| Formula | Symmetry | System | Method | Remark | Result | measured |
|---|---|---|---|---|---|---|
| Ca2HfZrGe2O10 | P-1 | - | r²SCAN | - | m_e* 0.49 m0 | - |
| Cd1 Pd1 | Pnma, #62 | - | PET-MAD-S 1.6 (machine-learned potential) | - | average volume per atom 17 Å3/atom | Cd1 Pd1 (P4/mmm): volume 16.64 Å³/atom (diffraction) |
| Al4 As4 In1 Sb1 | R3m, #160 | lattice fixed to that of InAl4P4Sb | GGA-PBEsol | without LO-TO splitting | maximum zone-center phonon frequency (no LO-TO splitting) 410 1/cm | - |
| phosphorus pentaselenide | Fdd2, #43 | - | PET-OMat-S+D3(BJ) (machine-learned potential) | - | average volume per atom 33 Å3/atom | P2Se5 (P21/c): volume 26.97 Å³/atom (295 K, diffraction) |